DFT results

1. NbVPt2 (P4/mmm): r2SCAN lowest q = 0 optical phonon frequency ν_opt (minus sign if imaginary) 84.74 cm^-1
2. Ag2CdGeSe3Te (Cm): r2SCAN atomic volume 27.8 A^3/atom
3. Au2ZnSiSe2S2 (C2): HSE06 (remark: doubtful: it relaxed to a cell whose proportions differ from the given one's by over 8%) computed minimum vertical band gap 2.906 eV, directional harmonic mean hole mass ⟨1/m_h*⟩⁻¹ 0.802 m₀, Hill shear modulus 16.76 GPa, VRH Young's modulus 43.41 GPa, Voigt-Reuss-Hill Poisson ratio ν_VRH 0.295, isotropic aggregate V_P 3.024 km/s
4. LuGeBi (Cmcm): HSE06 density of states N(E) averaged over approximately E_F ± 0.2 eV 0.354 states/eV per atom
5. KLi2LaAs2 (C2/m): r²SCAN+SOC computed band-gap energy 1.22 eV
6. HfTaTi2N2 (Pm): PBEsol lowest q = 0 optical phonon frequency ν_opt (minus sign if imaginary) 89.47 cm^-1, e-ph coupling constant 0.378, conduction-electron mean free path at 300 K 4.693 nm
7. InGa2SbAs2 (Cm): PET-OMat-S (machine-learned potential) atomic volume 27.7 A^3/atom
8. MgCdZnO3 (P6_3mc): PBEsol θ_D from elastic constants 353.0 K
9. Heusler Co2MnTi: PET-OMat-S (machine-learned potential) lowest q = 0 optical phonon frequency ν_opt (minus sign if imaginary) 206.1 cm^-1
10. Pt3S2Se4 (P3m1): rev-vdW-DF2 (remark: without LO-TO splitting) top zone-centre optical mode 309 cm^-1
11. NiLi7 (Fm-3m): MS-B86bl computed band-gap energy 0.00 eV
12. NbPt2 (I4/mmm): optB86b-vdW atomic volume 16.2 A^3/atom [observed: NbPt2 (Immm): volume 15.60 Å³/atom (diffraction)]
13. BaSrAuP (F-43m): PBEsol (remark: doubtful) one-third of the trace of the high-frequency dielectric tensor 21.09, polarization-averaged long-wavelength refractive index 4.592
14. HfTi5C3N3 (P4mm): PET-MAD-S 1.6 (machine-learned potential) lowest q = 0 optical phonon frequency ν_opt (minus sign if imaginary) 100.6 cm^-1
15. BaOsO3 (Pm-3m): r2SCAN (remark: without LO-TO splitting) top zone-centre optical mode 554 cm^-1
16. Y2ZnAl (Fm-3m): LDA density of states N(E) averaged over approximately E_F ± 0.2 eV 0.657 states/eV per atom, Fermi velocity averaged over the Fermi surface 3.531 10⁵ m/s
17. FeCo2Ga (Fm-3m): SOGGA total magnetic moment per atom 1.25 μB per atom [observed: saturation moment per atom 1.26 μB]
18. CdHgZn2Te4 (P3m1): PBEsol Hill shear modulus 17.23 GPa, VRH Young's modulus 45.79 GPa, single-crystal elastic constant C11 67.05 GPa, single-crystal elastic constant C12 33.94 GPa, single-crystal elastic constant C13 28.46 GPa
19. Cs2CoCl4F2 (I4/mmm): r2SCAN (remark: doubtful: the run may have ended in a false, metastable or unconverged electronic or spin state) ΔE_f -1.77 eV per atom
20. orthorhombic LaScO3, uniaxial strain ε = -1.2% along [010]: r²SCAN+D3(BJ)-ATM ε(0) 28.5 [observed: unstrained LaScO3 (Pnma): static permittivity 30 (298 K)]
21. Ti4IrPt (P4/mmm): PBEsol computed band-gap energy 0.00 eV
22. TaRu2Pt (I-4m2): MACE-MPA-0 (machine-learned potential) ΔE_f -0.37 eV per atom
23. HfNb5 (Cmmm), at a pressure of 7.5 GPa: PBEsol lowest q = 0 optical phonon frequency ν_opt (minus sign if imaginary) 92.76 cm^-1
24. Mg3Ga2O6 (R3m), (0001) in-plane biaxial strain of -2.4%, no out-of-plane cell relaxation: GW (G₀W₀@HSE06) computed minimum vertical band gap 5.695 eV
25. Pb2HfTiSe6 (P-1): r2SCAN mean interatomic distance between titanium and its 6 nearest neighbouring atoms 2.592 angstrom
26. PdPtAgAl (I4/mmm): SevenNet-0 (machine-learned potential) bulk elastic modulus 161 GPa
27. EuAgBi (P63mc): PBEsol+SOC total magnetic moment per atom 2.33 μB per atom
28. Sn3InO (Pm-3m), -1% isotropic strain within the (001) plane: HSE06 density of states N(E) averaged over approximately E_F ± 0.2 eV 0.387 states/eV per atom, strain energy 1.612 meV atom⁻¹, mean biaxial stress (tension positive) -1.196 GPa
29. CaLaYAg (P4mm): PBEsol ab-plane ρ × λ 17.47 10⁻¹⁶ Ω m², ρλ along the c-axis 34.90 10⁻¹⁶ Ω m², Voigt-Reuss-Hill Poisson ratio ν_VRH 0.300, isotropic aggregate V_P 3.225 km/s, transverse acoustic velocity v_T in polycrystalline form 1.723 km/s, θ_D from elastic constants 185.7 K
30. CaCo2Si2 (I4/mmm), uniaxial strain ε = +1% along [110]: BEEF-vdW density of states N(E) averaged over approximately E_F ± 0.2 eV 0.470 states/eV per atom, strain energy 0.994 meV atom⁻¹, uniaxial stress (tension positive) 2.122 GPa
31. TiVAl2 (P4/mmm): r2SCAN ρ(300 K) 17.7 μΩ-cm
32. Pt2SO (Fmmm): r2SCAN bulk elastic modulus 163 GPa